Within optB86b-vdW, ZrS₃ (Cmcm) is found to have a mean atomic volume of 21 Å3/atom.
Within PBEsol, NbTe (P63/mmc) (-1% biaxial strain in the (11-20) plane) is found to have a mean atomic volume of 22 Å3/atom.
Ba2IrO4 (I4/mmm) was studied in PBEsol, where its mean atomic volume equals 15 Å3/atom.
NaLaTi₂O₆ (P4/mmm) (-1.6% uniaxial strain along [110]) was studied in MACE-MPA-0 (machine-learned potential), where its mean atomic volume equals 12 Å3/atom.
Within EAM (force field), PdPt₄ (C2/m) is found to have a mean atomic volume of 15 Å3/atom.
Within PBEsol, IrCu₆ (R-3m) is found to have a mean atomic volume of 12 Å3/atom.
Within r2SCAN+rVV10, PbFBr (Cmcm) (started as Cmcm) is found to have a mean atomic volume of 26 Å3/atom. When PbFBr (P4/nmm) is measured, the volume is 22.10 Å³/atom (diffraction).
Ta2V3W (R-3m) (+2% biaxial strain in the (11-20) plane) was studied in r2SCAN+D3(BJ)-ATM, where its mean atomic volume equals 16 Å3/atom.